Ba<sub>3</sub>SnP<sub>3</sub> (P2<sub>1</sub>/c) by DFT-HSE06 → computed smallest direct band-gap energy E<sub>g</sub>,dir 1.39 eV
CdS<sub>2</sub> (Pnnm) by DFT-HSE06 → computed smallest direct band-gap energy E<sub>g</sub>,dir 2.07 eV, computed band gap with SOC 1.69 eV
KGa<sub>2</sub>RuO<sub>6</sub> (Cmcm) by DFT-HSE06 → computed smallest direct band-gap energy E<sub>g</sub>,dir 2.51 eV
Yb<sub>2</sub>Si<sub>5</sub>N<sub>8</sub> (Cc) by DFT-HSE06 → computed smallest direct band-gap energy E<sub>g</sub>,dir 2.16 eV, computed band gap with SOC 1.61 eV
MgF<sub>2</sub> (I4<sub>1</sub>/amd) by DFT-HSE06 → computed smallest direct band-gap energy E<sub>g</sub>,dir 9.86 eV [lab value: MgF2 (P42/mnm): band gap = 12.0 eV]
Sr<sub>2</sub>Be<sub>2</sub>O<sub>3</sub>Te (R32) by DFT-HSE06 → computed smallest direct band-gap energy E<sub>g</sub>,dir 3.76 eV, computed band gap with SOC 3.51 eV, calculated density 4.07 g/cm^3, ΔE vs. competing phases 4 meV/atom
orthorhombic LaScO<sub>3</sub> (Pnma) by DFT-HSE06 → computed smallest direct band-gap energy E<sub>g</sub>,dir 5.86 eV [lab value: band gap = 6.0 eV (onset of optical conductivity)]
HgMo<sub>2</sub>Te<sub>4</sub> (P-3m1) by DFT-HSE06 → computed smallest direct band-gap energy E<sub>g</sub>,dir 1.39 eV, computed band gap with SOC 1.11 eV